Simulation summary

## KLaGeSe4 (P21, No. 4)
r²SCAN results
volume: 31 Å³/atom

## Ca2HgN (P-3m1, No. 164)
PBEsol results
volume: 21 Å³/atom

## bismuth ferrite (R3c, No. 161)
LDA results
volume: 12 Å³/atom
measured: volume = 12.47 Å³/atom (295 K, diffraction)

## cadmium indium selenide (P2/m, No. 10)
r²SCAN+rVV10 results
volume: 25 Å³/atom